Calculated properties

Substitutional Ge on the Sb site (GeSb) (4-fold site) in clinocervantite (SbO2) (1 in 12) was studied in r2SCAN+D3(BJ)-ATM, where its computed gap between filled and empty levels equals 1.304 eV.

Substitutional N on the C site (NC) (next to 1 Si and 3 Ti) in TiSi2C3 (P63mc, hexagonal) (5.56% N) was studied in GGA-PBE (remark: doubtful: the moment doesn't fit the electron count, so bands are partly filled on this k-mesh), where its net spin moment of the cell equals 0.758 μB and its largest spin moment on one atom equals 0.149 μB.

Within DFT-LDA, a (110) slab of AlSb (6.6 Å film) is found to have a surface energy of 0.75 J/m².

Within GGA-PBE, substitutional N on the O site (NO) (site 2 of 5) in ordered Ge0.5Si0.5O2 (C2, monoclinic) (12.5% N) is found to have a lattice constant a of 7.105 Å, a lattice constant b of 7.899 Å, a lattice constant c of 7.143 Å, a mean distance from the doped site to its 2 nearest neighbours of 1.714 Å and a change in volume per atom of 0.007 %.

Within GGA-PBEsol, ordered Sn0.2Si0.8C (R3m, rhombohedral) is found to have a lattice constant a of 3.176 Å and a lattice constant c of 39.13 Å.

A (110) slab of bcc Cr (6.0 Å film) was studied in optB88-vdW (remark: doubtful: it includes the strain energy of another functional's geometry), where its surface energy equals 3.47 J/m². Experiment gives Cr (bcc, Im-3m) a mean surface energy of 2.32 J/m² (value for 0 K).

antifluorite K2ReCl6 was studied in RPBE (remark: not the ground state), where its net magnetic moment equals 0.33 μB per atom.

Substitutional Cl on the Se site (ClSe) in MgAl2S2Se2 (R-3m, rhombohedral) (under -2.4% of biaxial strain in the (0001) plane (on the ordered crystal's own axes), 1 in 8) was studied in PBE+D3(BJ), where its lattice constant a equals 3.694 Å, its lattice constant c equals 37.96 Å, its mean distance from the doped site to its 3 nearest neighbours equals 2.630 Å and its change in volume per atom equals 0.417 %.

A (010) slab of ordered PtGe0.5Si0.5 (P21/m, monoclinic) (7.3 Å film) was studied in GGA-PBEsol, where its mean distance to the nearest neighbour equals 2.394 Å, its distance between the film's outermost nuclei equals 5.876 Å and its shortest distance between two atoms equals 2.346 Å.

Within optB88-vdW, Ge4Te3Se (R3m) is found to have an elastic constant C44 of 27.69 GPa, a highest zone-centre vibration of the computed cell of 158.2 cm⁻¹, an energy of mixing from GeTe and GeSe in the R3m structure of 12.22 meV/atom, a Poisson's ratio (Hill average) of 0.240, a longitudinal speed of sound in a polycrystal of 3.415 km/s and a transverse speed of sound in a polycrystal of 1.996 km/s.

The (001) surface of MgZn (C2/m) (18.4 Å film) was studied in GGA-PBE, where its work function equals 3.70 eV.

Within MS2, a (11-20) slab of CaCd2As2 (P-3m1, trigonal) (4.5 Å film) is found to have an ionization potential of 4.75 eV.

Within BLYP, a (0001) slab of A-type Y2O3 (5.8 Å film) is found to have an ionization potential of 6.01 eV.

AgSe (F-43m, cubic) was studied in PW91, where its density of states within about 0.2 eV of the Fermi level equals 0.942 states/eV per atom and its mean Fermi velocity equals 4.789 10⁵ m/s.

Within GGA-PBE, a sheet of SnGeSb4Te4Se4 is found to have an electron affinity of 4.63 eV.

Within DFT-LDA, a (110) slab of ordered K0.5Na0.5H (P4/mmm, tetragonal) (7.7 Å film) is found to have a distance between the film's outermost nuclei of 5.509 Å and a shortest distance between two atoms of 2.295 Å.

Within WC, AlScO3 (R32, rhombohedral) (remark: doubtful: it includes the strain energy of another functional's geometry) is found to have a formation energy of -3.30 eV per atom.

Within HSE06@PBE, the (100) surface of HInO2 (Pmn21) (11.7 Å film) is found to have an electron affinity of 4.66 eV.

Within DFT-LDA, a neutral H interstitial in GaAl5N6 (Cm) (36-atom cell, from the pure elements) (remark: doubtful: it includes the strain energy of another functional's geometry) is found to have a formation energy of 2.87 eV.

MgSnO3 (R32, rhombohedral) was studied in GGA-PBE, where its static dielectric constant equals 11.2. When MgSnO3 (phase not stated) is measured, the static permittivity is 33 (ceramic, 293 K, at 1 MHz).

Within HSE06@PBE, a (11-20) slab of SrZn2N2 (P-3m1, trigonal) (3.6 Å film) is found to have a computed smallest direct gap of 1.387 eV. In the lab, bulk SrZn2N2 (P-3m1) shows a band gap of 1.6 eV (powder).

Within GGA-PBE, TiVSiGe (Pmm2) is found to have a density of states within about 0.4 eV of the Fermi level of 0.706 states/eV per atom, a shear modulus (Hill average) of 50.28 GPa, a Young's modulus (Hill average) of 134.9 GPa and a Poisson's ratio (Hill average) of 0.342.

A (100) slab of alpha-PbO2-type GeO2 (4.3 Å film) was studied in DFT-LDA, where its computed smallest direct gap equals 1.925 eV. When bulk GeO2 (rutile, P42/mnm) is measured, the band gap is 4.6 eV.

A (11-20) slab of CdAl2HfO6 (P-3m1, trigonal) (3.4 Å film) was studied in GGA-PBE, where its electron affinity equals 3.65 eV.